Calculated properties

[MACE-MPA-0 (machine-learned potential)] Hf₆ZrTi₂ (P6/mmm): bulk modulus = 125 GPa
[mTASK] HgS (Pnma): hole mass (harmonic mean over directions) = 0.802 m_e
[PBEsol] ZrAuGe₂ (C2/m), neutral native Au interstitial, 32-atom cell: density of states within about 0.4 eV of the Fermi level = 0.398 states/eV per atom
[HSE06] CoAl₅ (I4/mcm): density of states within about 0.4 eV of the Fermi level = 0.245 states/eV per atom
[rev-vdW-DF2] ZrAgZn2 (Fm-3m), (110) surface, 11.3 Å film: work function = 4.5 eV
[optPBE-vdW] Ce₂AuP₂O (C2/m), (110) face, 3.9 Å film: density of states within about 0.2 eV of the Fermi level = 2.010 states/eV per atom, spin polarisation near the Fermi level = 90.17 %, largest spin moment on one atom = 0.614 μB
[HSE12s] Au₂GeBi₂ (P-1), (110) face, 7.7 Å film: calculated band gap = 0.0 eV
[r2SCAN+rVV10] Al₂Se₃ (P3m1), nanosheet, 3 layers (remark: doubtful): work function = 6.8 eV
[HSE06] Cr₂SbTe₆ (P-31m) (remark: not the ground state; doubtful: it includes the strain energy of another functional's geometry): formation energy = -0.2 eV per atom
[r2SCAN] FeCo₄ (I4/m), (110) face, 13.2 Å film: magnetic moment = 2.1 μB per atom
[PET-OMat-S (machine-learned potential)] CuBi₄Te₇ (P-3m1), substitutional Ti on the Bi site (site 2 of 2), 1 in 12 (remark: doubtful: it includes the strain energy of another functional's geometry): substitution energy = -0.9 eV
[vdW-DF-C09] Zr₅TiC₆ (C2/m), (100) face, 13.8 Å film: density of states within about 0.2 eV of the Fermi level = 0.140 states/eV per atom
[r2SCAN] ordered AlP₀.₅As₀.₅ (P-6m2), substitutional Ge on the As site, 1 in 9: density of states within about 0.4 eV of the Fermi level = 0.192 states/eV per atom
[PBEsol] In₄GeS₃ (Pmmn), (001) face, 8.5 Å film: surface energy = 0.3 J/m²
[HSE03] V3Ru (Cmcm), (001) surface, 8.4 Å film: work function = 4.7 eV
[HSE06] Mg₂Cd₃S₂Se₃ (Cm), (010) face, 4.2 Å film: calculated band gap = 3.4 eV
[HSE06] Li₂ZnSnS₄ (Pc), substitutional Cd on the Li site (site 1 of 2), 1 in 8: calculated widest gap near the Fermi level = 2.887 eV, calculated gap between filled and empty levels = 0.000 eV; vs experimental value: undoped Li2ZnSnS4 (Pc): band gap = 2.87 eV (powder, diffuse reflectance)
[PBEsol] RbNaIrF6 (P312), neutral Na interstitial, 27-atom cell, from the pure elements: formation energy = -2.9 eV
[HISS] MgLaSn (P4/nmm), (100) face, 13.8 Å film: density of states within about 0.2 eV of the Fermi level = 0.601 states/eV per atom
[PBEsol] Sc₃PdO (Cmcm), (110) face, 12.7 Å film: work function = 3.3 eV
[vdW-DF3-opt1] Cd3Ga (Cmcm) (remark: doubtful: it includes the strain energy of another functional's geometry): formation energy = 0.1 eV per atom
[optB88-vdW] B19 MoRh, (001) face, 4.8 Å film: density of states within about 0.2 eV of the Fermi level = 1.331 states/eV per atom
[PBEsol] Pd5Ag2Cu2Sn3 (Imm2): calculated band gap = 0.0 eV
[PET-OMat-S (machine-learned potential)] Ba3FeC4 (P-1): volume = 22 Å³ per atom
[WC] CsIBr₂ (R-3m), (11-20) face, 12.8 Å film: ionization energy = 5.9 eV
[r2SCAN] BaMnRhP₂ (I-4m2): volume = 19 Å³ per atom
[HSE06] ZrO₂ (P4₂/nmc), substitutional Ir on the Zr site, 1 in 16: lattice constant a = 3.591 Å, lattice constant c = 5.228 Å, mean distance from the doped site to its 4 nearest neighbours = 1.987 Å, change in volume per atom = 0.696 %
[r2SCAN] ZrPtPd2 (P4/mmm), Hf substituting for Zr, 1 in 8 (remark: doubtful: the average over energy may be far from the value at the Fermi level itself, and can even change the other way): density of states within about 0.4 eV of the Fermi level = 0.457 states/eV per atom
[HISS] Bi₂Sb₂Te₃ (R-3m), (11-20) face, 8.7 Å film (remark: doubtful: it includes the strain energy of another functional's geometry): surface energy = 0.3 J/m²
[PBEsol] ZrTa₂WC₄ (R3m), (11-20) face, 6.3 Å film: surface energy = 3.3 J/m²
[r2SCAN+rVV10] Y₃Ni₂Si₂ (Immm): formation energy = -0.7 eV per atom
[r2SCAN] ordered Ta₀.₂₅Nb₀.₇₅Al₃ (P2/m): lattice constant a = 5.066 Å, lattice constant b = 5.422 Å, lattice constant c = 9.191 Å